According to GGA-PBEsol, Cd$_{3}$Se$_{2}$Te [P2$_{1}$] has a cell length a of 4.400 angstrom, a b-axis lattice constant of 7.186 angstrom and a unit-cell parameter c of 11.64 angstrom.
At the GGA-PBEsol level, MgCdSTe [R3m] shows a cell length a of 4.308 angstrom, a unit-cell parameter c of 21.16 angstrom, a mass density of 4.341 g cm⁻³, an average nearest-neighbor distance of 2.545 angstrom and a minimum interatomic distance of 2.432 angstrom.
According to GGA-PBEsol, A-type La$_{2}$O$_{3}$ (at a (0001) biaxial strain of -1%) has a cell length a of 3.866 angstrom and a unit-cell parameter c of 6.131 angstrom. Experimentally, La2O3 (P-3m1 lanthanum oxide) has a = 3.937, c = 6.132 Å (powder XRD).
According to GGA-PBE, In$_{3}$AsSb$_{2}$ [Cmc2$_{1}$] has a cell length a of 5.921 angstrom, a b-axis lattice constant of 6.274 angstrom, a unit-cell parameter c of 18.00 angstrom, a mass density of 6.586 g cm⁻³, an average nearest-neighbor distance of 2.860 angstrom and a mean bond length at the Sb site for 6-fold coordination of 3.075 angstrom.
At the PBE+D3(BJ) level, BiI [P-1] shows a cell length a of 4.387 angstrom, a b-axis lattice constant of 7.493 angstrom and a unit-cell parameter c of 19.91 angstrom.
At the PBE+D3(BJ) level, Sb$_{2}$S$_{3}$ [R$\bar{3}$m] shows a cell length a of 3.877 angstrom, a unit-cell parameter c of 27.10 angstrom, a mass density of 4.797 g cm⁻³, an average nearest-neighbor distance of 2.703 angstrom and a mean interlayer distance of 9.034 angstrom. As measured, Sb2S3 (stibnite, Pnma) has a density of 4.63 g/cm³ (specific gravity of mineral).
According to PBE+D3(BJ), Sb$_{Se}$ (site 4 of 7) in ordered MoS$_{0.25}$Se$_{1.75}$ [P3m1] (site fraction 1/21) has a cell length a of 3.264 angstrom, a unit-cell parameter c of 25.37 angstrom, a mean distance between the dopant and its 3 nearest neighbours of 2.754 angstrom and a volumetric strain based on volume per atom of 0.466 %.
According to rev-vdW-DF2, Ga$_{Cd}$ (next to 6 Se) in ordered SnCdS$_{0.5}$Se$_{1.5}$ [Pm] (25% Ga substitution) has a cell length a of 4.108 angstrom, a b-axis lattice constant of 4.135 angstrom, a unit-cell parameter c of 11.52 angstrom, a mean distance between the dopant and its 6 nearest neighbours of 2.869 angstrom and a volumetric strain based on volume per atom of -0.503 %.
According to r²SCAN, Br$_{S}$ (site 3 of 3) in Pb$_{3}$S$_{2}$Se [P$\bar{1}$] (site fraction 1/12) has a cell length a of 4.283 angstrom, a b-axis lattice constant of 8.617 angstrom, a unit-cell parameter c of 9.592 angstrom, a mean distance between the dopant and its 6 nearest neighbours of 3.228 angstrom and a volumetric strain based on volume per atom of 1.393 %.
According to PBE+D3(BJ), PdTa2S4Se2 [Cm] has a cell length a of 11.88 angstrom, a b-axis lattice constant of 3.274 angstrom, a unit-cell parameter c of 10.11 angstrom, a mass density of 7.095 g cm⁻³, an average nearest-neighbor distance of 2.434 angstrom and a β angle of the conventional unit cell of 116.1 deg.
At the r²SCAN level, Si2GeSn [P3m1] shows a cell length a of 4.070 angstrom and a unit-cell parameter c of 6.749 angstrom.
According to PBE+D3(BJ), F$_{S}$ in ordered W$_{0.5}$Mo$_{0.5}$SSe [P$\bar{6}$m2] (site fraction 1/8) has a cell length a of 3.209 angstrom, a unit-cell parameter c of 12.37 angstrom, a mean distance between the dopant and its 3 nearest neighbours of 2.291 angstrom and a volumetric strain based on volume per atom of -0.689 %.
At the GGA-PBEsol level, PtCoGeSi [P2$_{1}$] shows a cell length a of 4.485 angstrom, a b-axis lattice constant of 4.441 angstrom, a unit-cell parameter c of 5.502 angstrom, a mass density of 10.78 g cm⁻³, an average nearest-neighbor distance of 2.353 angstrom and a β angle of the conventional unit cell of 94.58 deg.
According to GGA-PBE, monoclinic GaInO$_{3}$ has a cell length a of 13.20 angstrom, a b-axis lattice constant of 3.265 angstrom, a unit-cell parameter c of 6.087 angstrom, a mass density of 6.014 g cm⁻³, an average nearest-neighbor distance of 1.923 angstrom and a β angle of the conventional unit cell of 101.8 deg.
At the GGA-PBE level, Hf$_{2}$NP [R$\bar{3}$m] shows a cell length a of 3.408 angstrom, a unit-cell parameter c of 17.54 angstrom, a mass density of 11.35 g cm⁻³, an average nearest-neighbor distance of 2.379 angstrom and a minimum interatomic distance of 2.297 angstrom.
According to r²SCAN, TiZrMgO$_{5}$ [Amm2] has a cell length a of 10.23 angstrom, a b-axis lattice constant of 3.871 angstrom and a unit-cell parameter c of 10.06 angstrom.
At the r²SCAN level, Hf2TaNbC4 [C2/m] shows a cell length a of 21.13 angstrom, a b-axis lattice constant of 3.213 angstrom and a unit-cell parameter c of 5.568 angstrom.
At the GGA-PBEsol level, AlRu$_{2}$Mo [Fm$\bar{3}$m] shows a cell length a of 6.055 angstrom.
At the GGA-PBE level, Mn2P [P-62m] shows a cell length a of 6.071 angstrom and a unit-cell parameter c of 3.259 angstrom. In the lab, it shows a = 6.092, c = 3.457 Å (hexagonal).
According to rev-vdW-DF2, Al2B3N5 [Cm] has a cell length a of 5.712 angstrom, a b-axis lattice constant of 2.669 angstrom, a unit-cell parameter c of 11.58 angstrom and a β angle of the conventional unit cell of 91.48 deg.
At the r²SCAN level, Al$_{3}$Ga$_{4}$Sb$_{7}$ [Cm] shows a cell length a of 7.534 angstrom, a b-axis lattice constant of 4.349 angstrom and a unit-cell parameter c of 24.99 angstrom.
At the PBE+D3(BJ) level, Al$_{Sn}$ in SnTiS$_{2}$Se$_{2}$ [P2/m] (site fraction 1/4) shows a cell length a of 5.740 angstrom, a b-axis lattice constant of 3.529 angstrom, a unit-cell parameter c of 6.310 angstrom, a mean distance between the dopant and its 6 nearest neighbours of 2.472 angstrom and a volumetric strain based on volume per atom of -3.048 %.
At the GGA-PBEsol level, MnCaSi [P4/nmm] shows a cell length a of 3.898 angstrom and a unit-cell parameter c of 7.544 angstrom. In the lab, it shows a = 4.172, c = 7.121 Å (powder, neutron diffraction at low temperature).
At the GGA-PBE level, Sb substituting for Ge in Si3GeC4 [P-43m] (1 in 4) shows a cell length a of 4.462 angstrom, a mean distance between the dopant and its 4 nearest neighbours of 2.099 angstrom and a volumetric strain based on volume per atom of 1.847 %.